Simulation summary

Zr6CB5 [P4/mmm] / PBEsol / mean atomic volume 14 Å^3/atom
CaLaIr2 [Fm-3m] / PBEsol / mean atomic volume 21 Å^3/atom
SrPd2Pt2Ag [Imm2] / HSE06 / mean atomic volume 19 Å^3/atom
In2Ga3AlP2As4 [P1] / MACE-MPA-0 (machine-learned potential) / mean atomic volume 25 Å^3/atom
B2CTe [I-42d] / HSE06 / mean atomic volume 11 Å^3/atom
SnGe [P3m1], +1.5% biaxial strain in the (11-20) plane / revTPSS / mean atomic volume 30 Å^3/atom
TaNbMo3 [I4mm] / PBEsol / mean atomic volume 16 Å^3/atom
SrBaSi [P42/mmc] / PBEsol / mean atomic volume 38 Å^3/atom
Cu2ZnPbS2Se2 [Fmm2] / HSE06 / mean atomic volume 22 Å^3/atom
Y2MoO2 [I4/mmm] / optB88-vdW (remark: not the ground state) / mean atomic volume 19 Å^3/atom
CsRbCd2P2 [P4mm], +0.8% biaxial strain in the (001) plane / HSE06 / mean atomic volume 29 Å^3/atom
CClF3 [Cmc21], at 4 GPa / MACE-MPA-0+D3(BJ) (machine-learned potential) / mean atomic volume 13 Å^3/atom
VPt2 [I4/mmm] / LDA / mean atomic volume 14 Å^3/atom; vs experimental value: VPt2 (Immm): volume 14.39 Å³/atom (diffraction)
CSi7 [R3] / PBEsol / mean atomic volume 16 Å^3/atom
B5P2AsBi2 [C2], at a pressure of 20 GPa / PET-OMat-S (machine-learned potential) / mean atomic volume 13 Å^3/atom
CdIn2SnN4 [I-42m] / PBEsol+D3 / mean atomic volume 16 Å^3/atom
La4Cu3Ge [Pmm2], biaxially strained by +1.6% in the (001) plane / r²SCAN / mean atomic volume 25 Å^3/atom
CoPdNi4 [P3m1], +1.2% axial strain in the [11-20] direction / r²SCAN / mean atomic volume 11 Å^3/atom
Ta3Zn [Pm-3n] / BEEF-vdW / mean atomic volume 17 Å^3/atom
CaP [P-6m2] / r²SCAN / mean atomic volume 24 Å^3/atom
Mg3AlGaSe6 [R3m] / PBEsol / mean atomic volume 24 Å^3/atom
Sc3O4Br [P4/mmm] / PBEsol / mean atomic volume 14 Å^3/atom
Ti3RuAl2 [P4/mmm] / mBEEF / mean atomic volume 15 Å^3/atom
SrO2 [I4/mmm] / r²SCAN / mean atomic volume 14 Å^3/atom; vs experimental value: volume 13.76 Å³/atom (diffraction)
Ba2RuInO6 [Fm-3m] / MACE-MPA-0 (machine-learned potential) (remark: not the ground state) / mean atomic volume 14 Å^3/atom; vs experimental value: Ba2RuInO6 (P-3m1): volume 14.34 Å³/atom (diffraction)
ordered BaHf0.5Zr0.5Au2Ga2 [Imm2] / r²SCAN / mean atomic volume 23 Å^3/atom
NaHgBiF6 [P3] / SevenNet-l3i5 (machine-learned potential) / mean atomic volume 14 Å^3/atom
LiVOsGe [F-43m] / SCAN / mean atomic volume 13 Å^3/atom
CrCo5 [P4/mmm] / PBEsol / mean atomic volume 10 Å^3/atom
CaBi2S3O [Cm] / SevenNet-l3i5 (machine-learned potential) / mean atomic volume 25 Å^3/atom
MgRh2Al [P4/mmm] / HSE06 / mean atomic volume 14 Å^3/atom
Ga2NP [Pmm2] / MACE-MPA-0 (machine-learned potential) / mean atomic volume 16 Å^3/atom